{"compound": "DyFeSn", "space_group": "Pnma", "method": "PBE", "lattice constant a [Å]": 7.346, "lattice constant b [Å]": 4.590, "lattice constant c [Å]": 7.571}
{"compound": "MgCu2-type ZrZn2", "system": "P = 2 GPa", "method": "r2SCAN", "lattice constant a [Å]": 7.304, "density [g/cm³]": 7.569, "mean distance to the nearest neighbour [Å]": 2.731, "shortest distance from Zn to its first shell of neighbours [Å]": 2.582, "longest distance from Zn to its first shell of neighbours [Å]": 2.582, "change in volume [%]": -1.667, "experiment": "ZrZn2 (cubic, Fd-3m) at ambient pressure: a = 7.396 Å (X-ray diffraction); ZrZn2 (cubic, Fd-3m) at ambient pressure: density 7.16 g/cm³"}
{"compound": "alpha-SnO", "space_group": "#129", "system": "+2.4% (001) biaxial strain", "method": "r2SCAN+D3(BJ)", "lattice constant a [Å]": 3.891, "lattice constant c [Å]": 4.688, "density [g/cm³]": 6.302, "mean distance to the nearest neighbour [Å]": 2.245, "shortest distance from Sn to its first shell of neighbours [Å]": 2.245, "longest distance from Sn to its first shell of neighbours [Å]": 2.245, "experiment": "unstrained SnO (P4/nmm): density 6.45 g/cm³ (given as specific gravity); unstrained SnO (litharge type (B10), P4/nmm): a = 3.802, c = 4.836 Å (299 K)"}
{"compound": "Ge2SiC", "space_group": "#187", "method": "rVV10", "lattice constant a [Å]": 3.734, "lattice constant c [Å]": 7.504, "density [g/cm³]": 3.397, "mean distance to the nearest neighbour [Å]": 2.156, "shortest distance from Si to its first shell of neighbours [Å]": 2.156, "longest distance from Si to its first shell of neighbours [Å]": 2.156}
{"compound": "GeBi2Sb2I2", "space_group": "R-3m", "system": "-0.8% biaxial strain in the (0001) plane", "method": "rev-vdW-DF2", "lattice constant a [Å]": 4.339, "lattice constant c [Å]": 42.82, "density [g/cm³]": 7.050, "mean distance to the nearest neighbour [Å]": 3.095, "shortest distance from Ge to its first shell of neighbours [Å]": 2.982, "longest distance from Ge to its first shell of neighbours [Å]": 2.982}
{"compound": "ordered CdSe0.5Te0.5", "space_group": "#160", "system": "+1% (0001) biaxial strain", "method": "PBE", "lattice constant a [Å]": 4.578, "lattice constant c [Å]": 22.03, "density [g/cm³]": 5.375, "mean distance to the nearest neighbour [Å]": 2.738, "shortest distance from Cd to its first shell of neighbours [Å]": 2.682, "longest distance from Cd to its first shell of neighbours [Å]": 2.864}
{"compound": "Sr2HfZrO6", "space_group": "#225", "method": "r2SCAN", "lattice constant a [Å]": 8.265, "density [g/cm³]": 6.363, "mean distance to the nearest neighbour [Å]": 2.233}
{"compound": "demicheleite-(I) (BiSI)", "method": "PBE+D3(BJ)", "lattice constant a [Å]": 8.457, "lattice constant b [Å]": 4.158, "lattice constant c [Å]": 10.19, "density [g/cm³]": 6.821, "mean distance to the nearest neighbour [Å]": 2.822, "shortest distance from I to its first shell of neighbours [Å]": 3.219, "experiment": "a = 8.46, b = 4.14, c = 10.15 Å (diffraction, on the paper's own axes), density 6.75 g/cm³ (paraelectric phase I, X-ray density)"}
{"compound": "Bi3SbSe3Te3", "system": "isolated sheet", "method": "PBE", "lattice constant a [Å]": 4.275, "lattice constant b [Å]": 7.386, "mean distance to the nearest neighbour [Å]": 2.935, "height between the outermost atoms [Å]": 7.683}
{"compound": "NaLi2CuTiSe4", "space_group": "P-42m", "system": "at 1 GPa", "method": "PBE", "lattice constant a [Å]": 6.209, "lattice constant c [Å]": 5.691, "density [g/cm³]": 3.513, "mean distance to the nearest neighbour [Å]": 2.494, "shortest distance from Li to its first shell of neighbours [Å]": 2.593, "longest distance from Li to its first shell of neighbours [Å]": 2.593}
{"compound": "TiS2", "space_group": "I-42d", "system": "at 1 GPa", "method": "PBEsol", "lattice constant a [Å]": 5.251, "lattice constant c [Å]": 9.948, "density [g/cm³]": 2.712, "mean distance to the nearest neighbour [Å]": 2.255, "shortest distance from Ti to its first shell of neighbours [Å]": 2.255, "longest distance from Ti to its first shell of neighbours [Å]": 2.255, "experiment": "TiS2 (P-3m1) at ambient pressure: density 3.28 g/cm³"}
{"compound": "SnSi2CGe2", "space_group": "P3m1", "method": "PBE", "lattice constant a [Å]": 3.789, "lattice constant c [Å]": 9.653, "density [g/cm³]": 4.595, "mean distance to the nearest neighbour [Å]": 2.230}